DFT results

We ran HSE06@PBE on monoclinic WO3 (P21/c) and found that its computed E_gap is 2.96 eV. As measured, WO3 (P21/c) has a band gap of 2.62 eV.
When hexagonal iron(II) sulfide (FeS) (P63/mmc, hexagonal) is calculated with DFT (r2SCAN) (remark: doubtful: it includes the strain energy of another functional's geometry), the formation enthalpy is -0.15 eV atom⁻¹. Measurements on FeS (phase not stated) find a formation enthalpy of -102 kJ/mol (298 K).
We ran DFT (r2SCAN) on hexagonal Mo2SSeTe2 (P-6m2, hexagonal) (P-6m2 ordered phase, 0% dissimilar pairs) (remark: doubtful: it includes the strain energy of another functional's geometry) and found that its ΔE vs. P3m1 order is 2.513 meV/atom.
When Cs2Te (Fm-3m) is calculated with hybrid DFT (HSE06), the computed E_gap is 2.76 eV. Experimentally, Cs2Te (Pnma) has a band gap of 3.3 eV.
We ran HSE06@PBE on IF3 (Cmc21) (+3% shear strain between [001] and [010]) and found that its computed smallest direct gap is 3.297 eV.
We ran r²SCAN+rVV10 on SnGeO2 (Imma) and found that its density ρ is 5.990 g/cc, its mean nearest-neighbor separation is 2.094 Å, its unit-cell parameter a is 5.176 Å, its length of lattice vector b is 5.202 Å and its unit-cell edge length c is 18.39 Å.
We ran DFT (r2SCAN) on ScGa4Al3N8 (Pm) (-3% uniaxial strain along [100], other dimensions held) and found that its mean nearest-neighbor separation is 1.904 Å, its minimum distance from Sc to its nearest neighbors is 2.000 Å and its largest Sc–ligand distance in the first coordination shell is 2.103 Å.
When orthorhombic palladium nickel silicide (PdNiSi2) (Pmn21, orthorhombic) is calculated with DFT (r2SCAN) (remark: doubtful: it includes the strain energy of another functional's geometry), the formation enthalpy is -0.44 eV atom⁻¹.
We ran DFT-PBE on tetragonal intermetallic CrCoHgZn (P4mm, tetragonal) (8 GPa) and found that its magnetic moment per atom is 1.08 Bohr magnetons per atom.
We ran DFT-PBE on tetragonal lanthanum nickel aluminum oxide (La2NiAlO6) (P4/mmm, tetragonal) (remark: doubtful) and found that its largest single-site spin moment (m_max) is 0.344 μB.
When rhombohedral intermetallic RuPt (R-3m, rhombohedral) (+1% biaxial (0001) strain at constant perpendicular cell length) is calculated with PET-MAD-S 1.6 (machine-learned potential), the lowest Γ-point phonon frequency excluding acoustic modes (imaginary reported as negative) is 117.3 1/cm.
When PtNi3AuZn3 (P-4m2) (-1.6% biaxial strain in the (100) plane) is calculated with DFT-PBE, the unit-cell edge length c is 7.430 Å, the density ρ is 11.97 g/cc, the mean nearest-neighbor separation is 2.614 Å, the minimum distance from Pt to its nearest neighbors is 2.631 Å, the largest Pt–ligand distance in the first coordination shell is 2.698 Å and the strain along the (100) plane normal is 2.093 %.
When RbMnSn4 (Pnma) is calculated with DFT-PBE, the volume per atom is 32.7 Å^3/atom.
When rhombohedral tungsten hafnium sulfide (WHfS4) (R3m, rhombohedral) is calculated with PBE+D3(BJ), the density ρ is 7.127 g/cc, the mean nearest-neighbor separation is 2.475 Å, the unit-cell parameter a is 3.321 Å, the unit-cell edge length c is 35.89 Å and the average distance from the Hf site to its 6 nearest neighbors is 2.506 Å.
We ran DFT-PBEsol on orthorhombic Si7C4Ge3 (Imm2, orthorhombic) (-3% biaxial strain parallel to (001)) and found that its largest Ge–ligand distance in the first coordination shell is 2.335 Å and its strain along the (001) plane normal is 2.300 %.
When trigonal copper gallium aluminum oxide (Cu2GaAlO4) (P-3m1, trigonal) is calculated with DFT-PBEsol (remark: without LO-TO splitting), the ω_max(Γ) is 775 1/cm.
When orthorhombic hafnium titanium silicide (HfTiSi2) (Pmc21, orthorhombic) is calculated with DFT-PBE, the unit-cell parameter a is 3.719 Å, the length of lattice vector b is 5.145 Å, the unit-cell edge length c is 6.754 Å, the density ρ is 7.260 g/cc, the mean nearest-neighbor separation is 2.539 Å and the minimum distance from Ti to its nearest neighbors is 2.654 Å.
We ran DFT (r2SCAN) on tetragonal PZT 50/50 (Pb2ZrTiO6) (P4/mmm, tetragonal) (relaxed from Cmmm) and found that its density ρ is 8.129 g/cc, its mean nearest-neighbor separation is 2.156 Å, its unit-cell parameter a is 5.705 Å, its unit-cell edge length c is 4.076 Å and its minimum pair distance r_min around Pb sites is 2.853 Å.
We ran SevenNet-l3i5 (machine-learned potential) on tetragonal barium indium oxide (Ba3In2O6) (I4/mmm, tetragonal) and found that its formation enthalpy is -2.14 eV atom⁻¹.
We ran MACE-MPA-0 (machine-learned potential) on monoclinic intermetallic NbMoIr3Co3 (Pm, monoclinic) and found that its volume per atom is 13.5 Å^3/atom.
We ran DFT-PBEsol on zinc-blende ZnS (+1.5% biaxial strain parallel to (110)) and found that its E_strained − E_unstrained is 3.650 meV/atom and its mean in-plane stress σ_∥ (positive = tensile) is 2.159 GPa.
We ran DFT-PBE on cubic manganese (Mn) (Im-3m, cubic) (remark: not the ground state) and found that its density ρ is 8.280 g/cc, its mean nearest-neighbor separation is 2.428 Å, its unit-cell parameter a is 2.804 Å and its average distance from the Mn site to its 8 nearest neighbors is 2.428 Å. When Mn (cubic (complex), I-43m) is measured, the density is 7.44 g/cm³ (295 K).
When monoclinic Ge4SSe3 (Pm, monoclinic) is calculated with DFT (LDA), the lowest Γ-point phonon frequency excluding acoustic modes (imaginary reported as negative) is 39.72 1/cm.
When trigonal cadmium zinc sulfide (CdZnS2) (P3m1, trigonal) is calculated with revPBE, the volume per atom is 24.1 Å^3/atom.
We ran GW (G0W0 from PBE) on LaSc4InN6 (C2/m) and found that its computed E_gap is 1.72 eV.
When orthorhombic Pt2GeSi (Pmc21, orthorhombic) (+4.5% [100]/[001] shear strain) is calculated with DFT-PBE, the density of states within about 0.2 eV of the Fermi energy is 0.251 states/eV per atom, the E_strained − E_unstrained is 5.004 meV/atom and the shear stress τ is 2.207 GPa.
We ran PET-MAD-S 1.6 (machine-learned potential) on tetragonal barium zirconium tin oxide (Ba6ZrSnO2) (P4/mmm, tetragonal) (ε_[001] = +1%, uniaxial) and found that its volume per atom is 33.4 Å^3/atom.
When wurtzite gallium phosphide (P63mc, hexagonal) is calculated with DFT-PBE, the density ρ is 4.012 g/cc, the mean nearest-neighbor separation is 2.381 Å, the unit-cell parameter a is 3.880 Å, the unit-cell edge length c is 6.393 Å and the average distance from the Ga site to its 4 nearest neighbors is 2.383 Å. Experimentally, GaP (F-43m) has a density of 4.13 g/cm³ (theoretical density). Experimentally, GaP (P63mc) has a = 3.842, c = 6.335 Å (nanostructure, synchrotron X-ray diffraction).
When rhombohedral intermetallic AuAg (R-3m, rhombohedral) is calculated with DFT-PBE, the density of states within about 0.2 eV of the Fermi energy is 0.285 states/eV per atom and the mean Fermi speed is 13.26 10⁵ m/s.
When orthorhombic ruthenium cobalt nickel silicide (RuCoNiSi6) (Imm2, orthorhombic) (+4.5% [100]/[001] shear strain) is calculated with DFT (LDA), the mean nearest-neighbor separation is 2.307 Å, the minimum distance from Ni to its nearest neighbors is 2.314 Å and the largest Ni–ligand distance in the first coordination shell is 2.337 Å.
When HfCu2Al (P4mm) is calculated with DFT-PBE, the density ρ is 9.086 g/cc, the mean nearest-neighbor separation is 2.614 Å, the unit-cell parameter a is 3.074 Å, the unit-cell edge length c is 6.434 Å and the average distance from the Hf site to its 14 nearest neighbors is 2.976 Å.
When rhombohedral thallium arsenic selenide (Tl3AsSe3) (R3m, rhombohedral) is calculated with DFT-PBEsol, the unit-cell parameter a is 9.782 Å, the unit-cell edge length c is 7.055 Å, the density ρ is 7.881 g/cc, the mean nearest-neighbor separation is 2.718 Å, the minimum distance from As to its nearest neighbors is 2.415 Å and the largest As–ligand distance in the first coordination shell is 2.415 Å. In experiments on it, a = 9.8, c = 7.08 Å and the density is 7.83 g/cm³.